First-principles data

Formula & Space group & Case & experimental value & Method & Remark & Calculated band gap [eV] \\
\hline
Cs2KLaF6 & Fm-3m & - & - & PBE0 & - & 8.76 \\
ZnTl$_2$ & I4/mcm, no. 140 & - & - & HSE12s+SOC & - & 0.00 \\
BAl$_4$N$_2$As$_3$ & I$\bar{4}$m2, no. 119 & - & - & DFT (PBEsol) & - & 0.00 \\
Mg4IrCu & I422 & - & - & r²SCAN-L & - & 0.00 \\
InGa$_3$P$_2$Sb$_2$ & Pm, no. 6 & under uniaxial strain of -1.5% in the [100] direction & - & DFT (r2SCAN) & - & 0.00 \\
HfFe$_5$ & P2/m, no. 10 & - & - & DFT (r2SCAN) & - & 0.00 \\
YVO$_4$ & I4$_1$/amd, no. 141 & pressurized to 3 GPa & YVO4 (I41/amd) at ambient pressure: band gap 3.8 eV & HLE17 & - & 2.99 \\
Ta$_4$WC$_2$N$_3$ & P3m1, no. 156 & - & - & vdW-DF & - & 0.00 \\
ordered Cd$_{0.5}$Hg$_{0.5}$Se$_{0.25}$S$_{0.25}$Te$_{0.5}$ & Pm & - & - & CAM-B3LYP & - & 2.86 \\
Ta2B & R3m & - & Ta2B (C16 (Al2Cu type), I4/mcm): band gap 0 eV (a metal, no gap) & HSE12s & - & 0.00 \\
MgCdSeS & Pmm2, no. 25 & (001) biaxial strain, ε = -0.75% & - & DFT (r2SCAN) & - & 1.27 \\
Cs2H2SSe & Pm & - & - & hybrid DFT (HSE06) & - & 3.93 \\
In$_5$AlAs$_3$Bi$_3$ & P3m1, no. 156 & keeping the In$_5$AlAs$_3$Sb$_3$ lattice & - & r²SCAN+rVV10 & - & 0.00 \\
CsRbAu$_2$Te$_2$Se$_4$ & C2, no. 5 & uniaxially strained by +1% along [100], zero transverse strain & - & rev-vdW-DF2 & - & 1.01 \\
InAl$_2$ & I4/mmm, no. 139 & - & - & hybrid DFT (HSE06) & - & 0.00 \\
Al$_2$S$_3$ & C2/m, no. 12 & (001) biaxial strain, ε = -2% & unstrained Al2S3 (P61): band gap 4.1 eV & DD-RSH-CAM & - & 4.12 \\
CrAgTe4 & P2/m & - & - & PBEsol+SOC & not the ground state & 0.00 \\
RbCrTeS & Cm & - & - & DFT (PBEsol) & - & 0.81 \\
GaSnSe$_3$ & P$\bar{3}$1m, no. 162 & - & - & r²SCAN+D3(BJ) & - & 0.26 \\
BAl3N3P & Amm2 & - & - & HSE12s & - & 1.73 \\
Mo$_3$IrRhAl$_3$ & P3m1, no. 156 & - & - & BLYP & - & 0.00 \\
NaAu$_2$Cl$_3$ & I4/mmm, no. 139 & - & - & HSEsol & - & 1.83 \\
MoOBr$_2$I$_2$ & C2/m, no. 12 & (001) biaxial strain, ε = +1.5% & - & rVV10 & - & 0.00 \\
AgS2 & Pa-3 & - & - & r²SCAN+SOC & - & 0.00 \\
KYSe$_2$ & R3m, no. 160 & - & - & SCAN0 & - & 3.93 \\
GaAlSb2 & P3m1 & - & - & PBEsol+D3(BJ) & doubtful: the gap is so narrow that the bands may be crossed or inverted & 0.12 \\
NbCo$_2$Cu & Fm$\bar{3}$m, no. 225 & under biaxial strain of +1.5% in the (001) plane, other dimensions fixed & - & hybrid DFT (HSE06) & - & 0.00 \\
TiMoS$_3$Te & P3m1, no. 156 & - & - & DFT (PBEsol) & - & 0.00 \\
BaSr$_3$O$_4$ & Cmmm, no. 65 & - & - & r²SCAN+rVV10 & - & 3.12 \\
In$_2$AlGaSe$_4$ & C2, no. 5 & keeping the In$_2$AlGaS$_4$ lattice & - & DFT (r2SCAN) & doubtful: this method may have relaxed the cell to another structure than the given one & 0.88 \\
In$_3$Al$_2$P$_5$ & I$\bar{4}$m2, no. 119 & - & In3Al2P5 (alloy, P63mc): band gap 2.23 eV (nanostructure, 300 K, photoluminescence) & PBEsol+D3 & - & 1.24 \\
Co$_2$AgAl$_2$ & Cm, no. 8 & - & - & hybrid DFT (HSE06) & - & 0.00 \\